| Crystal | Space group | Theory | Theoretical bandgap [eV] | observed |
|---|---|---|---|---|
| AgZn<sub>2</sub>O(BO<sub>3</sub>) | Pbca | hybrid DFT (HSE06) | 2.07 | - |
| BeTi<sub>4</sub>O<sub>9</sub> | C2/c | DD-RSH-CAM | 5.03 | - |
| CsTlTi<sub>4</sub>V<sub>6</sub>O<sub>24</sub> | R-3 | hybrid DFT (HSE06) | 3.59 | - |
| monoclinic yttrium oxide | - | hybrid DFT (HSE06) | 5.61 | Y2O3 (Ia-3): band gap = 5.6 eV (approximate) |
| wurtsalt ZnZrN<sub>2</sub> | - | DD-RSH-CAM with spin-orbit coupling | 3.37 | - |
| ordered Cd<sub>0.5</sub>Zn<sub>0.5</sub>As<sub>2</sub> | Pc | r2SCAN+rVV10 | 1.20 | - |
| PZT 50/50 (Pb<sub>2</sub>ZrTiO<sub>6</sub>) | P4mm | hybrid DFT (HSE06) | 3.47 | - |
| MnGa2S4 | I-4 | hybrid DFT (HSE06) | 3.50 | band gap = 3.75 eV (single crystal, along c, spectroscopic ellipsometry) |
| BaTe<sub>3</sub>O<sub>8</sub> | P4<sub>2</sub>/m | HSE06+D3 | 3.84 | - |
| Cs3TaO4 | P63mc | PBE0 | 5.00 | - |
| Na2SrCu3Sb3 | P63/mcm | r2SCAN+rVV10 | 0.00 | - |
| Li<sub>3</sub>TaSb<sub>8</sub>O<sub>16</sub> | C222 | hybrid DFT (HSE06) | 3.08 | - |